CsAgF₄ (C2/m, No. 12)
functional: DFT-HSE06
calculated direct band gap: 4.16 eV

KMgInSb₂ (P3m1, No. 156)
functional: HSEsol
calculated direct band gap: 0.23 eV
ρ_calc: 4.35 g/cc
formation energy with respect to competing phases: 11 meV atom⁻¹

Lu₂SbSe₂I₅ (Pm, No. 6)
functional: DFT-HSE06
calculated direct band gap: 1.70 eV

3R beta-CuSCN (R3m, No. 160)
functional: r2SCANh
calculated direct band gap: 3.51 eV
ρ_calc: 2.94 g/cc
formation energy with respect to competing phases: 271 meV atom⁻¹
experiment: CuSCN (phase not stated): density 2.84 g/cm³; CuSCN (rhombohedral beta-CuSCN, R3m): smallest direct gap 3.84 eV (film, UV-vis absorption)

Ag2MgO4 (I41/a)
functional: DFT-r2SCAN
calculated direct band gap: 1.36 eV

half-Heusler TiCoSb
functional: DFT-HSE06
calculated direct band gap: 2.40 eV

Ti₃N₄ (P2/c, No. 13)
functional: DFT-r2SCAN
calculated direct band gap: 0.12 eV

Cs₂PtHg (Fm3̄m, No. 225)
functional: DFT-PBE
calculated direct band gap: 0.40 eV

AgPbF₈ (C2/m, No. 12)
functional: DFT-PBE
calculated direct band gap: 0.42 eV

BiCu2BS4 (I-42m)
functional: DFT-HSE06
calculated direct band gap: 0.96 eV

MoHg2P2S2 (P3m1)
functional: DFT-HSE06
calculated direct band gap: 0.31 eV

Tl₂CoBr₄ (P2₁/m, No. 11)
functional: r2SCAN+rVV10
calculated direct band gap: 1.87 eV

Mg₃PoSe₂ (Cc, No. 9)
functional: DFT-HSE06
calculated direct band gap: 2.35 eV

ZnGeN₂ (P4̄2c, No. 112)
functional: DFT-HSE06
calculated direct band gap: 2.66 eV
experiment: ZnGeN2 (Pna21): band gap 3.2 eV

Be₅CN₂ (P6₃mc, No. 186)
functional: DFT-r2SCAN
calculated direct band gap: 4.48 eV

Sr₂MgBr₆ (R3̄, No. 148)
functional: HSE06+D3
calculated direct band gap: 5.33 eV
ρ_calc: 4.11 g/cc
formation energy with respect to competing phases: 59 meV atom⁻¹

RbNaPtS₂ (Cmc2₁, No. 36)
functional: r2SCAN+rVV10
calculated direct band gap: 2.07 eV

KH₃F₄ (R3̄c, No. 167)
functional: DFT-r2SCAN
calculated direct band gap: 8.53 eV

KLaFeO4 (P4/nmm)
functional: r2SCAN+U
calculated direct band gap: 0.81 eV

K₂PtH₆ (Fm3̄m, No. 225)
functional: DFT-HSE06
calculated direct band gap: 5.17 eV

Ca2Zn2P2Te (P63/mmc)
functional: DFT-HSE06
calculated direct band gap: 1.41 eV

Ba₂SeF₂ (P3̄m1, No. 164)
functional: DFT-HSE06
calculated direct band gap: 4.13 eV

TlCuZnS2 (I-4m2)
functional: DFT-HSE06
calculated direct band gap: 1.92 eV

SrGa₂P₂ (P6₃/mmc, No. 194)
functional: DFT-HSE06
calculated direct band gap: 1.15 eV